Computed values

When Mg3BN3 in P4/mmm (at 10 GPa) is calculated with DFT-LDA, the isotropic shear modulus μ (Hill approximation) is 41.66 GPa, the modulus of elasticity (Hill average) is 115.5 GPa, the C11 is 366.5 GPa, the C12 is 66.38 GPa and the C13 is 78.00 GPa.
We ran DFT-LDA on insoluble anhydrite (CaSO$_{4}$) (+1.6% uniaxial strain parallel to [100]) and found that its atomic volume is 12.3 Å³ per atom. As measured, unstrained CaSO4 (Cmcm) has a volume of 12.72 Å³/atom (diffraction).
When Rb2SnBr6 in I4/m is calculated with B1WC, the calculated band gap is 2.41 eV.
When ordered Cd$_{0.75}$Hg$_{0.25}$Te in Pm, monoclinic is calculated with DFT-LDA (remark: doubtful: it includes the strain energy of another functional's geometry), the formation energy per atom is -0.28 eV per atom.
When CaNiAgSi$_{2}$ in I$\bar{4}$m2, tetragonal (in the CaNiCuSi$_{2}$ lattice) is calculated with DFT-LDA, the calculated band gap is 0.00 eV.
When TaNb$_{2}$Si$_{2}$ in P4/mbm, tetragonal is calculated with r2SCAN+D3(BJ)-ATM, the atomic volume is 15.6 Å³ per atom.
When HfTi$_{2}$Au$_{2}$NiAl$_{3}$ in Amm2, orthorhombic is calculated with AM05, the calculated band gap is 0.00 eV.
When TiZrTa$_{2}$N$_{4}$ in Pmm2, orthorhombic is calculated with PBEsol+DMFT, the calculated band gap is 0.00 eV.
When ordered GaP$_{0.2}$As$_{0.8}$ in R3m, rhombohedral is calculated with r2SCAN meta-GGA, the formation energy per atom is -0.47 eV per atom.
We ran r2SCAN+rVV10 on LiFeSn2O6 in R3 (remark: not the ground state) and found that its atomic volume is 11.0 Å³ per atom.
We ran DFT (PBEsol) on Mg2YBiO6 in R3 (remark: doubtful) and found that its orientationally averaged effective hole mass (harmonic average) is 3.296 m0.
We ran N12 on NaCd$_{2}$GaS$_{4}$ in I$\bar{4}$2m, tetragonal and found that its orientationally averaged effective hole mass (harmonic average) is 0.528 m0.
When calcite CaCO3 in R-3c (at 4 GPa) is calculated with HSE06 hybrid DFT, the calculated minimum direct energy gap is 7.364 eV.
We ran HSE06 hybrid DFT on LaCuP$_{2}$ in I$\bar{4}$m2, tetragonal and found that its calculated band gap is 0.00 eV.
When Ca3SSe2 in P-3m1 (at 1 GPa) is calculated with optPBE-vdW, the atomic volume is 25.0 Å³ per atom.
We ran HSE06+D3(BJ) on In$_{2}$Sb$_{2}$S$_{3}$Se$_{3}$ in R3m, rhombohedral (remark: without LO-TO splitting) and found that its ω$_{max}$(Γ) is 290 cm⁻¹.